Sc3MgSi (space group P4/nmm)
functional: r²SCAN
remark: the magnetic order is undecided
largest atomic moment: 0.11 μB
magnetisation: 0.04 T
size of the spin polarisation at Fermi level: 21 %
lead of parallel spins over the best other order: 2 meV per magnetic atom

Cu<sub>3</sub>HgMnAsO<sub>6</sub> (space group C2)
functional: r²SCAN+U
largest atomic moment: 4.27 μB
magnetisation: 0.00 T
lead of parallel spins over the best other order: -1 meV per magnetic atom

iron titanium tin oxide FeTiSnO<sub>6</sub> (space group P2)
functional: r²SCAN+U+rVV10
largest atomic moment: 3.94 μB
magnetisation: 0.00 T
lead of parallel spins over the best other order: -113 meV per magnetic atom

MnAl<sub>4</sub> intermetallic (space group Im-3m)
functional: r²SCAN
largest atomic moment: 1.88 μB
magnetisation: 0.00 T
size of the spin polarisation at Fermi level: 0.00 %
lead of parallel spins over the best other order: -146 meV per magnetic atom

antiperovskite Mn3GaC (space group Pm-3m)
functional: PBEsol
largest atomic moment: 1.14 μB
magnetisation: 0.84 T
size of the spin polarisation at Fermi level: 38 %
lead of parallel spins over the best other order: 14 meV per magnetic atom
experiment: ordered moment 1.8 μB (for Mn, neutron diffraction), saturation moment per atom 0.852 μB (cubic perovskite, ferromagnetic cubic phase)

HfTaCo2 (space group Fm-3m)
functional: r²SCAN
largest atomic moment: 1.53 μB
magnetisation: 0.56 T
size of the spin polarisation at Fermi level: 76 %
lead of parallel spins over the best other order: 17 meV per magnetic atom

barium copper oxide BaCu<sub>4</sub>O<sub>5</sub> (space group C2/m)
functional: r²SCAN
largest atomic moment: 0.59 μB
magnetisation: 0.00 T

copper gallium rhodium sulfide CuGa<sub>2</sub>RhS<sub>5</sub> (space group Cmcm)
functional: r²SCAN+rVV10
largest atomic moment: 0.45 μB
magnetisation: 0.04 T
size of the spin polarisation at Fermi level: 63 %
lead of parallel spins over the best other order: 5 meV per magnetic atom

copper platinum oxide Cu<sub>4</sub>PtO<sub>5</sub> (space group Cccm)
functional: r²SCAN+U+rVV10
largest atomic moment: 0.63 μB
magnetisation: 0.00 T
lead of parallel spins over the best other order: -33 meV per magnetic atom

diiron nickel tetraoxide (NiFe<sub>2</sub>O<sub>4</sub>) (space group C2/m)
functional: r²SCAN+U
largest atomic moment: 3.95 μB
magnetisation: 0.00 T
lead of parallel spins over the best other order: -203 meV per magnetic atom
experiment: NiFe2O4 (inverse spinel, Fd-3m): ordered moment 4.86 μB (for Fe, tetrahedral A site, neutron diffraction); NiFe2O4 (trevorite, Fd-3m): saturation magnetisation 0.339 T

gadolinium zinc oxide Gd<sub>2</sub>Zn<sub>2</sub>O<sub>5</sub> (space group Pm)
functional: r²SCAN
remark: the magnetic order is undecided
largest atomic moment: 6.85 μB
magnetisation: 0.17 T
lead of parallel spins over the best other order: -4 meV per magnetic atom

Co<sub>4</sub>Pd<sub>4</sub>Zn intermetallic (space group I4/mmm)
functional: r²SCAN
remark: the magnetic order is undecided
largest atomic moment: 2.13 μB
magnetisation: 0.00 T
size of the spin polarisation at Fermi level: 0.00 %
lead of parallel spins over the best other order: 0.0 meV per magnetic atom

Cr<sub>3</sub>GeC (space group Cmcm)
functional: PBEsol
largest atomic moment: 0.87 μB
magnetisation: 0.00 T
size of the spin polarisation at Fermi level: 0.00 %
lead of parallel spins over the best other order: -14 meV per magnetic atom

iron rhenium fluoride FeReF<sub>7</sub> (space group P2<sub>1</sub>)
functional: r²SCAN+U+rVV10
largest atomic moment: 4.06 μB
magnetisation: 0.00 T
lead of parallel spins over the best other order: -113 meV per magnetic atom

VPd<sub>6</sub>Ga intermetallic (space group P4/mmm)
functional: r²SCAN
largest atomic moment: 1.58 μB
magnetisation: 0.00 T
size of the spin polarisation at Fermi level: 0.00 %
lead of parallel spins over the best other order: -20 meV per magnetic atom

lanthanum iron tin oxide LaFeSnO<sub>5</sub> (space group C2/m)
functional: r²SCAN+U+rVV10
largest atomic moment: 3.98 μB
magnetisation: 0.00 T
lead of parallel spins over the best other order: -126 meV per magnetic atom

Ni6ZnSn (space group P-6m2)
functional: r²SCAN
remark: the magnetic order is undecided
largest atomic moment: 0.42 μB
magnetisation: 0.00 T
size of the spin polarisation at Fermi level: 0.00 %
lead of parallel spins over the best other order: -3 meV per magnetic atom

potassium vanadium manganese hydride K<sub>2</sub>VMnH<sub>6</sub> (space group Fm-3m)
functional: r²SCAN+rVV10
largest atomic moment: 3.80 μB
magnetisation: 0.78 T
lead of parallel spins over the best other order: 24 meV per magnetic atom

Ruddlesden–Popper Sr<sub>4</sub>Cr<sub>3</sub>O<sub>10</sub>
functional: r²SCAN
largest atomic moment: 1.71 μB
magnetisation: 0.00 T
size of the spin polarisation at Fermi level: 0.00 %

copper nickel sulfide Cu<sub>2</sub>Ni<sub>3</sub>S<sub>4</sub> (space group R-3m)
functional: r²SCAN+rVV10
remark: the magnetic order is undecided
largest atomic moment: 0.22 μB
magnetisation: 0.00 T
size of the spin polarisation at Fermi level: 0.00 %
lead of parallel spins over the best other order: -2 meV per magnetic atom

tungsten manganese boride W<sub>3</sub>Mn<sub>2</sub>B<sub>4</sub> (space group Imm2)
functional: r²SCAN
remark: the magnetic order is undecided
largest atomic moment: 2.90 μB
magnetisation: 0.68 T
size of the spin polarisation at Fermi level: 2 %
lead of parallel spins over the best other order: 3 meV per magnetic atom

calcium iron scandium oxide CaFeScO<sub>4</sub> (space group P2<sub>1</sub>/c)
functional: r²SCAN+U
largest atomic moment: 3.98 μB
lead of parallel spins over the best other order: -52 meV per magnetic atom

zinc iron indium oxide ZnFeInO<sub>4</sub> (space group P4<sub>1</sub>22)
functional: r²SCAN+U
largest atomic moment: 4.02 μB
magnetisation: 0.00 T
lead of parallel spins over the best other order: -6 meV per magnetic atom

molybdenum nickel phosphide MoNi<sub>4</sub>P (space group Cmcm)
functional: r²SCAN
remark: the magnetic order is undecided
largest atomic moment: 0.83 μB
magnetisation: 0.24 T
size of the spin polarisation at Fermi level: 46 %
lead of parallel spins over the best other order: 4 meV per magnetic atom